Computed values

Calculations on monoclinic ordered Sc₀.₇₅In₀.₂₅N (No. 12) (+1.5% biaxial strain in the (001) plane) with GGA-PBE yield a harmonic mean of the directional hole effective masses of 0.565 m_0, a total energy per atom referenced to zero strain of 5.792 meV/atom and a mean biaxial stress (tension positive) of 5.200 GPa.
With GGA-PBE, we obtain for cubic V₂Ru₂₁B₆ (No. 225) a formation energy from the elements of -0.13 eV atom⁻¹.
With GGA-PBEsol, we obtain for monoclinic Ge₇C (No. 8) a mean atomic volume of 19.7 Å3/atom.
With GW (G0W0 from PBE), we obtain for ferroelectric LiNbO₃ a calculated lowest direct band-gap energy E_dir of 5.033 eV. In experiments on it, the smallest direct gap is 3.9 eV (single crystal, 298 K, direct transition).
Calculations on triclinic CuMnO₂ (No. 2) (+3% uniaxial strain along [001]) with SevenNet-0 (machine-learned potential) yield a mean atomic volume of 12.2 Å3/atom. In experiments on unstrained CuMnO2 (C2/m), the volume is 11.38 Å³/atom (diffraction).
Calculations on monoclinic In₂GaAl₃N₆ (No. 8) (+1.5% biaxial strain in the (001) plane, other dimensions held) with GGA-PBEsol yield a mean nearest-neighbour distance of 1.957 Å, a shortest N–neighbor distance in the first coordination shell of 1.893 Å and a longest center-to-vertex distance in the N coordination polyhedron of 2.178 Å.
Calculations on tetragonal Ga₂PN (No. 115) (at 8 GPa) with PBE+D4 yield a calculated band gap of 0.00 eV.
Calculations on wurtzite CdS with GGA-PBEsol (remark: without LO-TO splitting) yield a highest optical phonon frequency at Γ of 296 cm^-1. As measured, CdS (F-43m) has a highest zone-centre phonon of 246 cm⁻¹ (film, 4.1 nm, 100 K, in situ resonant Raman).
With GGA-PBE, we obtain for tetragonal MgHg₂N₂ (No. 140) (remark: without LO-TO splitting) a highest optical phonon frequency at Γ of 602 cm^-1.
Calculations on monoclinic Ni₃In₂Sb₂ (No. 8) (+3% biaxial strain in the (010) plane) with optB86b-vdW yield a density of states within about 0.2 eV of the Fermi energy of 0.450 states/eV per atom.
With r²SCAN, we obtain for LiBO2 (P21/c) a calculated lowest direct band-gap energy E_dir of 6.364 eV. Experiment gives it an optical gap of 7.56 eV (vacuum-UV transmission cutoff).
Calculations on tetragonal rutile SnO₂ with r²SCAN yield a harmonic mean of the directional hole effective masses of 1.421 m_0.
Calculations on Hf2ZrSn3N8 (P1) with MACE-MPA-0 (machine-learned potential) yield a GH of 21.75 GPa, an E_VRH of 59.52 GPa, a Voigt-Reuss-Hill Poisson ratio ν_VRH of 0.368, a polycrystalline longitudinal sound velocity of 3.859 km/s, a speed of sound (shear waves, polycrystal) of 1.763 km/s and a Debye temperature ΘD from the average sound velocity of 237.1 K.
With revTPSS, we obtain for monoclinic ordered Sn₁.₅Si₁.₅N₄ (No. 6) a calculated lowest direct band-gap energy E_dir of 1.555 eV.
With r²SCAN, we obtain for cubic CdTiO₃ a formation energy from the elements of -2.38 eV atom⁻¹. In the lab, CdTiO3 (R-3) shows a formation enthalpy of -1231 kJ/mol (298 K, Barin's thermochemical tables).
With MACE-MPA-0 (machine-learned potential), we obtain for rhombohedral ordered Mg₀.₅Zn₀.₅O (No. 166) a GH of 76.31 GPa, an E_VRH of 197.6 GPa and a ΔE relative to Pmn21 of 37.96 meV/atom.
Calculations on hexagonal MoReS₄ (No. 187) with rev-vdW-DF2 yield a net magnetic moment μ of 0.05 μB/atom.
With GGA-PBEsol, we obtain for tetragonal Hg₆S₅Se (No. 115) (remark: doubtful) an elastic constant C44 of 22.67 GPa, a Voigt-Reuss-Hill Poisson ratio ν_VRH of 0.387, a polycrystalline longitudinal sound velocity of 3.179 km/s, a speed of sound (shear waves, polycrystal) of 1.366 km/s and a Debye temperature ΘD from the average sound velocity of 155.3 K.
Calculations on La3AlO6 (Amm2) with GGA-PBE yield a formation energy from the elements of -3.26 eV atom⁻¹.
Calculations on Ga2Al2SbPAs2 (Ama2) with DFT-LDA (remark: doubtful: it includes the strain energy of another functional's geometry) yield a total energy with respect to the Fmm2-ordered phase of 10.88 meV/atom.
Calculations on Sn5Ge (Cm) (+3.6% biaxial strain in the (010) plane) with GGA-PBEsol yield a mean atomic volume of 34.0 Å3/atom.
Calculations on tetragonal BaEuZr₂O₆ (No. 123) with GGA-PBEsol yield a mean atomic volume of 14.4 Å3/atom.
Calculations on AlN with GGA-PBEsol yield a mean atomic volume of 10.5 Å3/atom. Experiment gives it a volume of 10.43 Å³/atom (diffraction).
Calculations on orthorhombic NiCu₃ (No. 65) with r²SCAN yield a longest center-to-vertex distance in the Ni coordination polyhedron of 2.881 Å.